Ba3TiO5 in I4/mcm was studied in DFT-HSE06, where its theoretical energy gap equals 4.17 eV. A neutral S vacancy in Ba6Cd2As2S5 in R-3m (S-rich) was studied in r2SCAN+rVV10, where its ΔEf equals 4.94 eV. Within DFT-r2SCAN, Sr14Ni7O27 in #71 (remark: the magnetic order is undecided) is found to have a maximum magnetic moment on an individual atom of 0.74 Bohr magnetons, a saturation magnetic polarisation Js of 0.06 T, a Fermi-level spin polarization magnitude of 58 % and an energy of the lowest non-ferromagnetic order relative to the ferromagnetic state of 0.0 meV per magnetic atom. Within DFT-r2SCAN, BaSr2Sc6Zr6Sb6S3 in #71 is found to have a mass density of 5.53 g cm⁻³, a ΔE vs. competing phases of 47 meV atom⁻¹, a cohesive energy of 4.87 eV/atom and a N(EF) of 0.66 per eV per atom. NiPtP4 in #14 was studied in DFT-HSE06, where its theoretical Eg^dir equals 0.89 eV and its theoretical Eg^SOC equals 0.29 eV. Within DFT-r2SCAN, the (11-23) face of Ti3B4O6N4 in #149 is found to have a specific surface energy of 1.44 J/m². Within DFT-r2SCAN, PbSm2ZrO7 in #74 is found to have an enthalpy of formation of -3.03 eV/atom. KGdO2 in #166 was studied in an estimate of Ce³⁺'s light (PBEsol ΔSCF and a learned potential's force constants, scaled to measurement), where its estimated Eem (Ce³⁺, 5d→4f) equals 2.28 eV.